{"formula": "MgLa₂GeO₆", "sg": "R3̄", "case": "point defect Ba(La), 1 of 6 replaced", "xc": "HSEsol", "calculated largest gap near EF [eV]": 5.689, "calculated HOMO-LUMO gap [eV]": 0.000, "net μ_spin per cell [Bohr magnetons]": 1, "largest atomic spin magnetic moment [Bohr magnetons]": 0.205}
{"formula": "Mg₂Zn₄S₅Te", "sg": "P3", "case": "point defect Zn(Mg)⁰ (4-fold site), 36-atom supercell", "xc": "HSEsol", "calculated largest gap near EF [eV]": 3.155, "calculated HOMO-LUMO gap [eV]": 3.155}
{"formula": "InAl₃BAs₅", "sg": "R3m", "xc": "HSE06 hybrid DFT", "calculated largest gap near EF [eV]": 0.330, "calculated HOMO-LUMO gap [eV]": 0.330}
{"formula": "CuZnP₂O₇", "sg": "C2", "xc": "DFT-LDA", "calculated largest gap near EF [eV]": 3.056, "calculated HOMO-LUMO gap [eV]": 0.000}
{"formula": "RbNaTa₂O₆", "sg": "P4/mmm", "xc": "DD-RSH-CAM", "calculated largest gap near EF [eV]": 4.246, "calculated HOMO-LUMO gap [eV]": 4.246}
{"formula": "Zn₅In₂S₈", "sg": "I4̄m2", "case": "point defect Cd(Zn) (site 2 of 2), 1 of 10 replaced", "xc": "DD-r2SCANH", "calculated largest gap near EF [eV]": 3.051, "calculated HOMO-LUMO gap [eV]": 3.051, "expt.": "undoped Zn5In2S8 (P3m1): band gap = 2.88 eV (powder, diffuse reflectance)"}
{"formula": "MgZnSn₃O₈", "sg": "Cm", "case": "point defect Zn(Sn)⁰ (site 2 of 2), 26-atom supercell", "xc": "HSE06 hybrid DFT", "calculated largest gap near EF [eV]": 2.294, "calculated HOMO-LUMO gap [eV]": 0.749, "net μ_spin per cell [Bohr magnetons]": 2, "largest atomic spin magnetic moment [Bohr magnetons]": 0.461}
{"formula": "Hg3As2Cl2", "sg": "P-1", "case": "neutral Cl vacancy, 35-atom cell", "xc": "DD-r2SCANH", "remark": "doubtful", "calculated largest gap near EF [eV]": 1.226}